| Crystal | Space group | Case | Method | Remark | Result | experimental value |
|---|---|---|---|---|---|---|
| CoPd₃Ni₄ | C2/m | - | r2SCAN | - | lattice parameter a 5.298 Å; length of lattice vector b 5.301 Å; cell parameter along the c axis 7.539 Å | - |
| K₂SCl₆ | C2/m | S-site Bi (BiS), 1 in 4 | r2SCAN | - | lattice parameter a 12.18 Å; length of lattice vector b 6.906 Å; cell parameter along the c axis 6.910 Å; average of the 6 shortest interatomic distances from the doping site 2.600 Å; relative change in mean atomic volume 4.167 % | - |
| Hf2Ta3VC6 | P3m1 | Sc substituting for Hf (site 2 of 2), 1 in 8 | r2SCAN | - | lattice parameter a 3.169 Å; cell parameter along the c axis 15.41 Å; average of the 6 shortest interatomic distances from the doping site 2.286 Å; relative change in mean atomic volume -0.073 % | - |
| Cd₂HgAsI₃ | Pm | Cd-site Cu (CuCd) (site 2 of 2), 1 in 8 | r2SCAN | - | lattice parameter a 7.433 Å; length of lattice vector b 4.449 Å; cell parameter along the c axis 7.994 Å; average of the 4 shortest interatomic distances from the doping site 2.571 Å; relative change in mean atomic volume -3.093 % | - |
| AgInTe2 | I-42d | Re substituting for Ag, 1 in 10 | r2SCAN | - | lattice parameter a 6.499 Å; cell parameter along the c axis 12.90 Å; average of the 4 shortest interatomic distances from the doping site 2.585 Å; relative change in mean atomic volume -0.110 % | - |
| BaMn₂Bi₂ | I4/mmm | Bi-site Sb (SbBi), 1 in 10 | r2SCAN | not the ground state | lattice parameter a 4.586 Å; cell parameter along the c axis 14.45 Å; average of the 4 shortest interatomic distances from the doping site 2.804 Å; relative change in mean atomic volume -0.614 % | - |
| ordered In₀.₃₇₅Ga₀.₁₂₅Al₀.₅As | Pm | As-site Si (SiAs) (site 6 of 8), 1 in 16 | r2SCAN | - | lattice parameter a 8.256 Å; length of lattice vector b 4.117 Å; cell parameter along the c axis 12.39 Å; average of the 4 shortest interatomic distances from the doping site 2.448 Å; relative change in mean atomic volume 0.178 % | - |
| MoPt6Ni5 | Cmmm | Cu substituting for Pt (next to 2 Mo, 6 Ni and 4 Pt), 1 in 18 | PBEsol | - | lattice parameter a 3.786 Å; length of lattice vector b 11.35 Å; cell parameter along the c axis 7.303 Å; average of the 12 shortest interatomic distances from the doping site 2.607 Å; relative change in mean atomic volume -0.754 % | - |
| BaAg2Ge2 | Fmmm | - | r2SCAN | - | lattice parameter a 6.546 Å; length of lattice vector b 6.541 Å; cell parameter along the c axis 10.74 Å; ρ 7.198 g/cm3; mean nearest-neighbour distance 2.791 Å; avg. distance from Ge to its 5 NNs 2.678 Å | - |
| Ti4WC4N | R-3m | O substituting for N, 1 in 4 | r2SCAN | - | lattice parameter a 3.050 Å; cell parameter along the c axis 37.41 Å; average of the 6 shortest interatomic distances from the doping site 2.208 Å; relative change in mean atomic volume 0.179 % | - |
| MgAl₂Se₄ | - | Al-site In (InAl) in a sheet, 1 in 8 | r2SCAN | - | lattice parameter a 3.913 Å; height difference Δz between the highest and lowest atoms 9.671 Å; average of the 4 shortest interatomic distances from the doping site 2.593 Å; areal strain based on area per atom 1.268 % | - |
| ordered In₀.₅Ga₀.₅As₀.₇₅Sb₀.₂₅ | Pmm2 | Ga-site Zn (ZnGa) (next to 4 As), 1 in 8 | r2SCAN | - | lattice parameter a 4.217 Å; length of lattice vector b 8.406 Å; cell parameter along the c axis 6.075 Å; average of the 4 shortest interatomic distances from the doping site 2.492 Å; relative change in mean atomic volume -0.406 % | - |
| elemental selenium | P2₁2₁2₁ | - | r2SCAN+D3(BJ) | - | lattice parameter a 6.384 Å; length of lattice vector b 7.374 Å; cell parameter along the c axis 10.88 Å | - |
| K₄RuN₆O₁₂ | R3̄ | - | r2SCAN | - | lattice parameter a 7.413 Å; cell parameter along the c axis 22.35 Å | a = 7.567, c = 22.206 Å (diffraction) |
| ordered Ta₀.₂₅Nb₀.₇₅Fe₂ | R3m | Fe-site Al (AlFe) (site 2 of 4), 1 in 32 | r2SCAN | - | lattice parameter a 4.868 Å; cell parameter along the c axis 23.91 Å; average of the 6 shortest interatomic distances from the doping site 2.474 Å; relative change in mean atomic volume 0.241 % | - |
| Nb7Au | P4/mmm | Sc substituting for Nb (site 3 of 3), 1 in 28 | r2SCAN | - | lattice parameter a 6.540 Å; cell parameter along the c axis 3.365 Å; average of the 14 shortest interatomic distances from the doping site 3.074 Å; relative change in mean atomic volume 0.541 % | - |
| Pt | Fm-3m | - | r2SCAN | - | lattice parameter a 3.944 Å; ρ 21.12 g/cm3; mean nearest-neighbour distance 2.789 Å; avg. distance from Pt to its 12 NNs 2.789 Å | a = 3.92 Å (fcc), density 21.45 g/cm³ (pure) |
| Sc2Rh5B2Ge | P4/mbm | - | r2SCAN | - | lattice parameter a 9.140 Å; cell parameter along the c axis 3.146 Å | - |
| chalcopyrite zinc tin antimonide | - | Sn-site Cr (CrSn), 1 in 8 | r2SCAN | doubtful: the k-mesh, or the interpolation on it, may be too coarse | lattice parameter a 6.326 Å; cell parameter along the c axis 12.46 Å | - |
| Sn₂Ge₂Si₃ | P1 | Si-site P (PSi) (site 5 of 6), 1 in 12 | r2SCAN | - | lattice parameter a 4.162 Å; length of lattice vector b 7.114 Å; cell parameter along the c axis 12.26 Å; average of the 4 shortest interatomic distances from the doping site 2.482 Å; relative change in mean atomic volume -0.079 % | - |
| Ag₂Cu | P4/nmm | Ag-site Pd (PdAg) (13-fold site), 1 in 16 | r2SCAN | - | lattice parameter a 2.878 Å; cell parameter along the c axis 11.04 Å; average of the 13 shortest interatomic distances from the doping site 2.821 Å; relative change in mean atomic volume -0.635 % | - |
| Li2WO4 | R-3 | - | r2SCAN | - | lattice parameter a 14.34 Å; cell parameter along the c axis 9.555 Å; ρ 4.600 g/cm3; mean nearest-neighbour distance 1.824 Å; avg. distance from Li to its 4 NNs 1.955 Å | a = 14.361 Å (trigonal, 300 K, powder XRD) |
| delafossite CuCoO₂ | - | - | r2SCAN | - | lattice parameter a 2.835 Å; cell parameter along the c axis 16.93 Å; ρ 6.532 g/cm3; mean nearest-neighbour distance 1.860 Å; avg. distance from Cu to its 2 NNs 1.845 Å | a = 2.85, c = 16.92 Å (3-layer polytype, powder) |
| purple plague (gold dialuminide) | - | Au-site Pb (PbAu), 1 in 16 | r2SCAN | - | lattice parameter a 6.045 Å; average of the 8 shortest interatomic distances from the doping site 2.844 Å; relative change in mean atomic volume 1.734 % | - |